Computed values

Crystal  Space group  System  observed  Functional  Remark  Result
Cu2HgSnS4  I-42m  -2% (001) biaxial strain  -  r2SCAN-L  -  energy relative to the unstrained structure 3.499 meV per atom; mean in-plane stress σ∥ (positive = tensile) -1.391 GPa
HgF  I4/mmm  at 1.5 GPa  HgF (I4/mmm) at ambient pressure: volume 18.25 Å³/atom (diffraction)  HSE06+D3  -  volume 18 A^3/atom
CaSnCl4  C2/m  -  -  rev-vdW-DF2  doubtful  orientationally averaged effective hole mass (harmonic average) 1.102 m0
Ga2TeSe  P63mc  +1.6% biaxial strain in the (0001) plane, other dimensions held  -  r2SCAN+D3(BJ)  without LO-TO splitting  highest optical phonon frequency at Γ 290 cm-1
TiTaO4  I-4m2  -  -  DFT-r2SCAN  -  formation energy from the elements -3.1 eV per atom
Hf2ReS3Se3  Cm  -  -  HISS  -  calculated energy gap 0.0 eV
C6NH6Br3  P21/m  -1% (001) biaxial strain  -  HSE06@PBE  -  calculated energy gap 4.5 eV
Sc2Cu2Al2InSn  Cmmm  +1.5% (100) biaxial strain  -  DFT-r2SCAN  -  N(E) within ~0.2 eV of EF 0.420 states/eV per atom; energy relative to the unstrained structure 3.868 meV per atom; mean in-plane stress σ∥ (positive = tensile) 2.277 GPa
AuCuFe2O4  P-6m2  -  -  DFT-r2SCAN  -  volume 12 A^3/atom
Pd5PbAs  P4/mmm  -2.4% biaxial strain in (001), no Poisson relaxation  -  AM05  -  calculated energy gap 0.0 eV
V2Pd2GeSi  Pmc21  -  -  PET-OMat-S (machine-learned potential)  -  volume 15 A^3/atom
Nb2SbO7F  Cmmm  +1.5% (001) biaxial strain  -  DFT-HSE06  -  volume 12 A^3/atom
OsGa2  Fddd  -  -  DFT-r2SCAN  -  bulk modulus K 203 GPa
WP  P63/mmc  -  -  DFT (LDA)  -  N(E) within ~0.2 eV of EF 0.808 states/eV per atom
WCu  Pmma  in the unit cell of WIr  -  WC  -  N(E) within ~0.2 eV of EF 0.664 states/eV per atom; average electron speed at the Fermi level 4.371 10⁵ m/s
PtCoAl  P63/mmc  -  -  EAM (force field)  -  volume 13 A^3/atom
NaCrTe2  P-3m1  -  -  DFT (LDA)  -  bulk modulus K 45 GPa
SrCuSeF  P4/nmm  +0.75% (001) biaxial strain  unstrained SrCuSeF (P4/nmm): volume 18.25 Å³/atom (diffraction)  DFT-PBEsol  -  volume 18 A^3/atom
Ge2Sn2STe3  P4mm  -  -  DFT-PBEsol  -  volume 27 A^3/atom
monoclinic Cr5Te8  -  -  -  DFT-r2SCAN  -  N(E) within ~0.4 eV of EF 0.334 states/eV per atom; spin polarization ratio near the Fermi energy 51.36 %; largest local spin magnetic moment μ_spin 3.416 μB
SnPt2S2Se4  P3m1  -  -  rev-vdW-DF2  -  volume 22 A^3/atom
CuAgAl2Te4  P1  +1% (001) biaxial strain  -  DFT-r2SCAN  -  calculated energy gap 0.4 eV
Hf3ScGe4Sb4  Fmm2  -  -  SOGGA  -  calculated energy gap 0.0 eV
Na2Ba2UO2S4  P-1  +4.5% biaxial strain in the (001) plane  -  DFT-r2SCAN  without LO-TO splitting  highest optical phonon frequency at Γ 664 cm-1
Zr2Pt6B  Fm-3m  -  -  OFR2  -  volume 15 A^3/atom
FePt6Ni  P4/mmm  +2% (001) biaxial strain  -  WC  -  N(E) within ~0.2 eV of EF 1.148 states/eV per atom; spin polarization ratio near the Fermi energy -23.21 %; largest local spin magnetic moment μ_spin 3.197 μB
Rb3VTe4  I-43m  on the lattice of K3VTe4  -  HSE03  -  calculated minimum direct energy gap 1.272 eV
Ge7Si6C3  R3m  at 6 GPa  -  DFT-r2SCAN  -  ΔV/V -5.484 %
Li4Ga4Se7Te  P3m1  -  -  PET-MAD-S 1.6 (machine-learned potential)  doubtful: it includes the strain energy of another functional's geometry  formation energy from the elements -0.6 eV per atom
BiAsTe3  P21/m  -  -  WC  -  calculated minimum direct energy gap 0.773 eV
scheelite-type CaMoO4  I41/a  -  density 4.35 g/cm³, a = 5.23, c = 11.44 Å  r2SCAN+rVV10  -  ρ_calc 4.343 g/cm^3; nearest-neighbor distance averaged over all atoms 1.885 Å; lattice parameter a 5.202 Å; cell length c 11.30 Å; avg. NN distance at the Ca site (4 neighbors) 2.426 Å
RbFeCl3  Pm-3m  -  -  MS1  -  net spin moment 0.0 μB per atom